First-principles data

DFT (LDA) predicts that L10 PtFe (P4/mmm, No. 123) (-0.8% (001) biaxial strain) has a computed band gap of 0.0 eV.

DFT-PBEsol gives Al₂Ta₃Nb₃ (R32, No. 155) (in the unit cell of Nb₃Mo₃Al₂) a computed band gap of 0.0 eV.

DFT (r2SCAN) gives orthorhombic ScGdO₃ a computed band gap of 4.4 eV.

DFT-PBEsol predicts that a sheet of InGaSe2 (+1.5% biaxial strain in its plane) has a computed band gap of 1.4 eV.

PBE0 gives TiCl₄ (P2/c, No. 13) a computed band gap of 4.5 eV.

HSE06@PBE gives Be₄HgTe₅ (I4̄, No. 82) a computed band gap of 2.5 eV.

HSE06@PBE predicts that B₄N₃P (Cm, No. 8) (ε_biax = +1.5% in the (001) plane, all other strains zero) has a computed band gap of 2.5 eV.

DFT (r2SCAN) gives Mo₂Se₃Te (P3m1, No. 156) (ordered P3m1 structure with 6% unlike-atom pairs) a computed band gap of 0.7 eV. As measured, Mo2Se3Te (alloy, P63/mmc) has an optical gap of 1.42 eV (1 layer, photoluminescence peak).

rev-vdW-DF2 gives MoW3Te8 (Imm2) (-2.25% uniaxial strain along [001], other dimensions held) a computed band gap of 0.7 eV.

HSE06@PBE gives La₂SrP₂Cl₂ (Cc, No. 9) (-1% (001) biaxial strain) a computed band gap of 1.9 eV.

PBE0 gives ZnHgTe₂ (P3m1, No. 156) (+1.5% strain along [0001], no Poisson relaxation) a computed band gap of 1.4 eV.

HSE06@PBE predicts that CdKCO₃F (P6̄m2, No. 187) has a computed band gap of 3.8 eV. As measured, it has an optical gap of 5.11 eV (powder, diffuse reflectance).

PBEsol+D3 gives Sn₂CuAg₅ (Pmm2, No. 25) (uniaxial strain ε = +1% along [010]) a computed band gap of 0.0 eV.

PBE+D3 predicts that Cu2PbSiO4 (Pmmm) has a computed band gap of 0.0 eV.

PBE0@PBE gives Ca₃NAs (Pnma, No. 62) (+1.5% (010) biaxial strain) a computed band gap of 2.6 eV.

HSEsol predicts that ScGa₂InN₄ (P3m1, No. 156) (uniaxial strain ε = -0.5% along [0001]) has a computed band gap of 2.2 eV.

HSE06@PBE gives GeSnO₂ (P4mm, No. 99) a computed band gap of 1.4 eV.

DFT-PBE gives Sn₅STe₄ (I4/mmm, No. 139) (in the unit cell of Ge₅STe₄) a computed band gap of 0.0 eV.

WC predicts that a two-dimensional (2D) nanosheet of ReMo₂S₅Se (uniaxial ε = +1% along the shortest lattice translation) has a computed band gap of 0.0 eV.

DFT-PBEsol gives HfTiS₄ (Cmmm, No. 65) (in the unit cell of SnHfS₄) (remark: doubtful: the gap is so narrow that the bands may be crossed or inverted) a computed band gap of 0.0 eV.

GW (G0W0@PBE) predicts that Li₂NaF₃ (Immm, No. 71) (at 6 GPa) has a computed band gap of 12.5 eV.

DFT-PBE gives FeNi₃ (Pmmn, No. 59) a computed band gap of 0.0 eV.

TPSS predicts that Na2Mg5Sn3 (I4/mmm) has a computed band gap of 0.0 eV.

hybrid DFT (HSE06) predicts that GeSb2Te4 (R3m) (+3% biaxial strain in the (0001) plane) (remark: doubtful: the step to a band edge, which was taken from another method's bands, may not hold here) has a computed band gap of 0.3 eV.

DFT-PBE predicts that Al₆PAs₃Sb₂ (P3m1, No. 156) (at 4 GPa) has a computed band gap of 0.5 eV.

DFT-PBE predicts that Sn₂O₃ (Cmcm, No. 63) (in the unit cell of Pb₂O₃) has a computed band gap of 1.0 eV.

PBE+D3 predicts that BiSbSeTe2 (P1) has a computed band gap of 0.2 eV.

HSE06@PBE gives Zn₄MgO₅ (C2/m, No. 12) (+2.25% strain along [001], no Poisson relaxation) a computed band gap of 3.1 eV. Measurements on Mg0.2Zn0.8O (wurtzite, P63mc) find a band gap of 3.58 eV (film, 300 K, UV-Vis transmittance and reflectance).

optB88-vdW predicts that CdSnO₂ (P4mm, No. 99) (in the unit cell of SnZnO₂) has a computed band gap of 0.5 eV.

PBE0@PBE gives SnC₃O₈ (C2, No. 5) a computed band gap of 5.6 eV.

DFT-PBEsol gives Tl₂Te₅ (I4/m, No. 87) (+1.6% (110) biaxial strain) (remark: doubtful: the gap is so narrow that the bands may be crossed or inverted) a computed band gap of 0.0 eV.

DFT-PBEsol predicts that GaIn₂Sb₃ (P3m1, No. 156) (uniaxial strain ε = -3% along [0001]) has a computed band gap of 0.0 eV.